DFT results

## monoclinic C12H6Se6 [C2/c], at a pressure of 6 GPa
rVV10 results
volume: 12.1 Å³ per atom
experimental value: C12H6Se6 (C2/c) at ambient pressure: volume = 16.01 Å³/atom (295 K, diffraction)